Computed values

With HSE06, we obtain for BaCoTeO6 (P312, No. 149) a volume of 14.3 Å³/atom.
With the RPA on the volume (on r2SCAN's orbitals), we obtain for CeRuB2 (Pnma, No. 62) a RPA equilibrium volume of 12.77 Å³/atom.
With r2SCAN+U, we obtain for CuMn2O6 (P-31m) a total magnetic moment per atom of 0.33 μB/atom.
With DD-r2SCANH with spin-orbit coupling, we obtain for SrZn2P2 (P-3m1, No. 164) a difference between the lowest direct and fundamental band gaps (E_dir − E_g) in DD-r2SCANH of 0.24 eV.
With r²SCAN, we obtain for the (103) surface of TlSr2CaCu2O7 (P4/mmm) a work function Φ of 5.68 eV.
With r2SCAN+U, we obtain for SrCr10O15 (Cmce, No. 64) a volume of 10.5 Å³/atom. In experiments on it, the volume is 10.18 Å³/atom (diffraction).
Calculations on Cd2ZnO3 (Imm2, No. 44) with r²SCAN yield a crystallographic density D_x of 6.40 g/cc, an E_hull (compound itself excluded from the hull) of 77 meV per atom and a cohesive energy E_c of 3.33 eV atom⁻¹.
With r²SCAN, we obtain for Eu2MgH6 (P-3m1, No. 164) an E_f of -0.55 eV atom⁻¹.